Simulation summary

At the DFT-r2SCAN level, Ag2 As1 Ir1 O6 in C2/m, No. 12 shows a crystal density of 7.21 g/cm3, a ΔE vs. competing phases of 90 meV/atom and an atomization energy per atom of 4.03 eV/atom. At the DFT-r2SCAN level, La1 O4 Sr1 Ti1 in Cmcm, No. 63 shows a total magnetic moment per atom of 0.00 μB/atom. At the DFT-r2SCAN level, Na1 O2 Yb1 in R-3m, No. 166 (remark: the magnetic order is undecided) shows a largest local moment of 0.91 Bohr magnetons, a saturation magnetization of 0.22 T and an energy change from FM to the most stable non-FM ordering of 0.0 meV per magnetic atom. When it is measured, the saturation moment per atom is 0.34 μB (powder, in a saturating field, 0.47 K, high-field magnetization). According to derived from r2SCAN and from the RPA on formation and cohesion (on PBE's orbitals), CeNH in P4/nmm has a random-phase approximation (RPA) correction to the energy of formation of 0.13 eV/atom. According to r2SCAN+rVV10, Br2 I1 V1 in Cmcm, No. 63 has a crystal density of 4.57 g/cm3, a ΔE vs. competing phases of 25 meV/atom and an atomization energy per atom of 3.32 eV/atom. At the DFT-HSE06 level, Th(SeO3)2 (thorium(IV) selenite) in C2/m, No. 12 shows a calculated energy gap of 6.14 eV. According to DFT-r2SCAN, Nb4 O13 Pb3 in R3m, No. 160 has a total magnetic moment per atom of 0.00 μB/atom. At the r2SCAN+rVV10 level, In1 S3 Tl4 in I4/m, No. 87 shows a ΔHf of -0.43 eV/atom. According to DFT-r2SCAN, Nb1 Ru2 Zr1 in Fm-3m, No. 225 has a largest local moment of 0.18 Bohr magnetons, a saturation magnetization of 0.05 T, an unsigned degree of spin polarisation at EF of 41 % and an energy change from FM to the most stable non-FM ordering of 3.7 meV per magnetic atom. At the DFT-PBE level, Rh3SnB in Pm-3m shows an atomic volume of 14.2 Å^3/atom. At the DFT-r2SCAN level, Lu2 O6 W1 in Fddd, No. 70 shows a crystal density of 8.09 g/cm3, a ΔE vs. competing phases of 98 meV/atom and an atomization energy per atom of 6.93 eV/atom. At the DFT-r2SCAN level, Ge3 La1 Y1 in C222_1, No. 20 shows a total magnetic moment per atom of 0.00 μB/atom. According to DFT-r2SCAN, Au2 La1 Sn2 in P4/nmm, No. 129 has a total magnetic moment per atom of 0.00 μB/atom. At the r2SCAN+U level, Co2 Cu1 Li2 O6 in C2/m, No. 12 shows an atomic volume of 8.9 Å^3/atom. At the DFT-r2SCAN level, Cs1 Rb1 S1 in F-43m, No. 216 shows a ΔHf of -1.20 eV/atom. At the DFT-r2SCAN level, Li1 O2 Sm1 in Pnma, No. 62 (remark: 4f levels left out) shows a calculated energy gap of 4.94 eV. According to HSEsol, chalcopyrite CuBSe2 in I-42d, No. 122 has a total magnetic moment per atom of 0.00 μB/atom. At the DFT-HSE06 level, zavaritskite (BiOF) in P4/nmm shows a calculated min. direct gap of 4.51 eV. When it is measured, the band gap is 3.6 eV (matlockite (PbFCl) type). According to DFT-r2SCAN, Cd1 Ni3 O4 in Pm-3n, No. 223 has a crystal density of 7.33 g/cm3, a ΔE vs. competing phases of 145 meV/atom and an atomization energy per atom of 4.34 eV/atom. According to DFT-r2SCAN, Ba9 Cs2 Se9 in I4/mmm, No. 139 has a crystal density of 4.30 g/cm3, a ΔE vs. competing phases of 33 meV/atom, an atomization energy per atom of 4.24 eV/atom and a DOS at EF of 0.26 per eV per atom. According to DFT-r2SCAN, CeNiGe in P63/mmc has a ΔHf of -0.75 eV/atom. According to r2SCAN+U, Cr3 Fe1 O6 in R-3, No. 148 has an E_AFM − EFM at the same geometry of -101.8 meV per magnetic atom, a change in E_AFM − EFM per 1% volume expansion of 4.30 meV per magnetic atom, a (V_↑↑ − V_↑↓)/V_↑↓ of 1.17 %, a moment magnitude with parallel spin alignment relative to that with antiparallel alignment of 1.03, a proportion of the energy gain from antiparallel spin ordering removed by expanding the cell volume by 1% of 4.2 % and an E_↑↑ − E_↑↓ with the same cell and atomic positions for both spin configurations of 102 meV per magnetic atom. At the DFT-HSE06 level, Al1 Lu3 O6 in Cmc2_1, No. 36 shows an atomic volume of 12.4 Å^3/atom. At the DFT-PBE level, CsTl(BF4)2 in I-4m2 shows an atomic volume of 17.6 Å^3/atom. According to r2SCAN+rVV10, Na1 Se2 Ta1 in P6_3/mmc, No. 194 (remark: the crystal is unstable) has an energy required to release solid Se of 1.66 eV/atom. According to r2SCAN+U, F4 Fe1 Sn1 in I4, No. 79 (remark: the magnetic order is undecided) has a largest local moment of 3.44 Bohr magnetons, a saturation magnetization of 0.37 T and an energy change from FM to the most stable non-FM ordering of 0.4 meV per magnetic atom. According to DFT-r2SCAN, Lu3 N6 Ta2 in I4/mmm, No. 139 has a ΔHf of -1.50 eV/atom. At the DFT-PBE level, HfW2O8 (hafnium tungstate) in P-3m1, No. 164 shows a crystal density of 5.64 g/cm3, a ΔE vs. competing phases of -1 meV/atom and an atomization energy per atom of 6.91 eV/atom. At the r2SCAN+D4 level, B1 H6 Sc1 in Pban, No. 50 shows a total magnetic moment per atom of 0.00 μB/atom. At the r2SCAN+rVV10 level, GdBi2O4I in P4/mmm shows a crystal density of 8.62 g/cm3, a ΔE vs. competing phases of -78 meV/atom and an atomization energy per atom of 4.89 eV/atom. At the r2SCANh level, Be2 O3 Zn1 in Cc, No. 9 shows a ΔHf of -2.49 eV/atom. At the derived from the RPA on formation and cohesion (on PBEsol's orbitals) level, Be1 P2 Si1 in I-42d, No. 122 shows an E_form(RPA) normalised by the number of P atoms of -0.96 eV.